| crystal | space group | case | theory | remark | result | expt. |
|---|---|---|---|---|---|---|
| NbHfSeSTe2 | - | free-standing 2D crystal | r²SCAN+SOC | - | work function 4.79 eV | - |
| monoclinic Ge11C | #8 | - | DFT (PBEsol) | - | density of states within about 0.4 eV of the Fermi energy 0.108 states/eV per atom | - |
| anatase TiO2 | - | -1.2% uniaxial strain along [001] | Buckingham (force field) | without LO-TO splitting | ω_max(Γ) 822 1/cm | unstrained TiO2 (anatase, I41/amd): highest zone-centre phonon = 639 cm⁻¹ (powder, Raman) |
| MoGeSi | I4mm | - | DFT (PBEsol) | - | atomic volume 14.4 Å^3/atom | - |
| orthorhombic Li6Cl5I | #65 | - | DFT (PBE) | doubtful: it includes the strain energy of another functional's geometry | E_form -1.72 eV per atom | - |
| trigonal ordered In0.5Sc0.5N | #156 | +1% biaxial strain in the (0001) plane | PBE0 | - | computed minimum direct energy gap 3.173 eV | - |
| 4H-ZnS | - | started as P63mc (form 2) | Stillinger-Weber (force field) | - | atomic volume 19.7 Å^3/atom | volume = 19.81 Å³/atom (4-layer polytype, diffraction) |
| rhombohedral BiLiO2 | #166 | - | HSE06@PBE | - | computed minimum direct energy gap 2.486 eV | - |